Computed values

crystal, symmetry, system, theory, result, lab value
La3Ti2N3O4, "I-4m2, tetragonal", -, PBEsol, cell parameter a 3.904 Å; c-axis lattice parameter 20.53 Å; density ρ 6.563 g cm⁻³; ⟨d_NN⟩ 2.132 Å, -
GaAl2P2As, "Cm, monoclinic", "(001) biaxial strain, ε = +2%", PBE, cell parameter a 20.87 Å; b lattice parameter 4.017 Å; c-axis lattice parameter 6.419 Å; density ρ 3.216 g cm⁻³; ⟨d_NN⟩ 2.420 Å; shortest Ga nearest-neighbour distance 2.399 Å, -
orthorhombic perovskite barium titanate, -, -1.5% strain applied along the [010] axis, PBEsol, cell parameter a 3.983 Å; b lattice parameter 5.599 Å; c-axis lattice parameter 5.698 Å; density ρ 6.094 g cm⁻³; ⟨d_NN⟩ 2.079 Å; shortest O nearest-neighbour distance 1.873 Å, "BaTiO3 (Amm2): a = 3.983, b = 5.675, c = 5.692 Å (neutron diffraction, on the paper's own axes); unstrained BaTiO3 (phase not stated): density = 5.9 g/cm³ (described as isotropic)"
Hg4S3Te, I-42m, -1.2% biaxial strain in the (001) plane, PBEsol, cell parameter a 5.976 Å; c-axis lattice parameter 24.55 Å; density ρ 7.774 g cm⁻³; ⟨d_NN⟩ 2.579 Å; shortest Te nearest-neighbour distance 2.753 Å; maximum distance from Te to its first-shell neighbors 2.786 Å, -
TaNb4N5, R-3m, -, PBE, cell parameter a 3.127 Å; c-axis lattice parameter 38.25 Å; density ρ 9.576 g cm⁻³; ⟨d_NN⟩ 2.201 Å, -
Mn2IrCoGe2, P-6m2, +2% biaxial strain in the (0001) plane, PBEsol, cell parameter a 4.231 Å; c-axis lattice parameter 5.119 Å; density ρ 10.59 g cm⁻³; ⟨d_NN⟩ 2.458 Å; shortest Mn nearest-neighbour distance 2.487 Å; maximum distance from Mn to its first-shell neighbors 2.775 Å, -
In6Ga6TeS2Se9, "P31m, trigonal", "(0001) biaxial strain, ε = +1.2%", PBE+D3(BJ), cell parameter a 6.804 Å; c-axis lattice parameter 16.47 Å; density ρ 5.054 g cm⁻³; ⟨d_NN⟩ 2.564 Å; shortest In nearest-neighbour distance 2.527 Å; maximum distance from In to its first-shell neighbors 2.805 Å, -
cubic strontium hafnate, "Pm-3m, cubic", under an applied pressure of 9 GPa, PBE, cell parameter a 4.071 Å; density ρ 7.732 g cm⁻³; ⟨d_NN⟩ 2.204 Å; shortest Hf nearest-neighbour distance 2.035 Å; maximum distance from Hf to its first-shell neighbors 2.035 Å; volume change -4.831 %, "SrHfO3 (orthorhombic perovskite, Pnma) at ambient pressure: density = 7.6 g/cm³; SrHfO3 (perovskite, Pm-3m) at ambient pressure: a = 4.08 Å (cubic perovskite cell)"